rhombohedral aluminum tantalum nitride (AlTa3N6) (#148)
functional: r2SCAN
atomic volume: 11 Å3/atom

Gd3In5O12 (P-3m1)
functional: r2SCAN
atomic volume: 14 Å3/atom

triclinic platinum tin vanadium selenide (Pt2SnVSe6) (#1)
functional: r²SCAN+rVV10
atomic volume: 22 Å3/atom

monoclinic silver platinum selenide (Ag4PtSe3) (#15)
functional: r²SCAN+rVV10
atomic volume: 20 Å3/atom

massicot (PbO)
functional: r²SCAN+rVV10
atomic volume: 19 Å3/atom
measured: volume = 19.22 Å³/atom (diffraction)

monoclinic Li2Hf2IrPtAlSn (#9)
functional: r2SCAN
atomic volume: 16 Å3/atom

triclinic Ca2Ag2SiO5 (#2)
functional: r2SCAN
atomic volume: 17 Å3/atom

Lu3CuO5 (P63/mcm)
functional: r2SCAN
atomic volume: 11 Å3/atom